Computed values

| crystal | symmetry | method | remark | E<sub>form</sub> [eV atom⁻¹] | measured |
|---|---|---|---|---|---|
| HfTa<sub>3</sub>Ti<sub>6</sub>Ir<sub>2</sub> | R3m, No. 160 | r²SCAN | - | -0.4 | - |
| CdHgMg4S6 | P3m1 | HSE06 | - | -1.2 | - |
| RbPdO6Br | P312 | SevenNet-0+D3(BJ) (machine-learned potential) | - | -0.3 | - |
| Nb<sub>2</sub>CuSn | P4/mmm, No. 123 | HSE06 | - | -0.1 | - |
| CaBiF<sub>5</sub> | C2/c, No. 15 | r²SCAN | - | -3.2 | - |
| Ag<sub>3</sub>Sb | Pmmn, No. 59 | HSE06 | - | 0.0 | formation enthalpy = -0.5199 kJ/mol (powder) |
| BeCdGe<sub>2</sub>P<sub>4</sub> | I-4, No. 82 | LDA | doubtful: it includes the strain energy of another functional's geometry | -0.2 | - |
| rocksalt ScP | Fm-3m, No. 225 | LDA | - | -1.6 | formation enthalpy = -343 kJ/mol (298 K, Knudsen effusion at 1767-2209 K) |